First-principles data

Task: estimate the SevenNet-l3i5 (machine-learned potential) result for Nb2Mg3S8 in No. 12.
Answer: bulk modulus 51 GPa

Q: What does r2SCANh give for AlGa3TeSe3 in No. 156?
A: The calculated smallest direct gap is 1.530 eV.

Q: What does BLYP give for Ru4CuAl5 in P4/mmm?
A: The density of states within about 0.2 eV of the Fermi level is 0.594 states/eV per atom.

Task: estimate the HSE06 result for GaAl2Zn3Au3Hf3 in No. 2.
Answer: formation energy -0.39 eV per atom

Q: What does optB88-vdW give for α-lead monoxide?
A: The volume is 21.5 Å³ per atom.
In experiments on it, the volume is 19.88 Å³/atom (300 K, diffraction).

Q: What does HSEsol give for BiSrCs in No. 129?
A: The electron effective mass is 0.17 electron masses.

Task: estimate the PBEsol result for CdZnMg4S6 in No. 5.
Answer: hole mass (harmonic mean over directions) 0.482 m_e and median energy of the optical transitions 5.772 eV

Q: What does rev-vdW-DF2 give for VPtS3Se in P3m1 (spins ferromagnetic)?
A: The volume is 19.0 Å³ per atom.

Task: estimate the r2SCAN result for GaCa2Te4 in No. 11 (lattice fixed to that of Ba2GaTe4) (remark: doubtful: the result may have an error that comes from the set-up or the analysis).
Answer: mean distance from the Ca site to its first shell of neighbours 3.660 Å

Task: estimate the PBEsol result for BiAlZn2O6 in No. 146 (remark: doubtful).
Answer: hole mass (harmonic mean over directions) 2.249 m_e

Task: estimate the r2SCAN+rVV10 result for TlH2N in No. 11 (biaxially strained by +1.5% in the (001) plane, cell otherwise fixed) (remark: doubtful: a control may not isolate what it is meant to, or may not be quite as described).
Answer: electron effective mass 0.35 electron masses

Task: estimate the r2SCAN result for AlIr2Ti in No. 225.
Answer: density of states within about 0.2 eV of the Fermi level 1.196 states/eV per atom and mean Fermi velocity 2.128 10⁵ m/s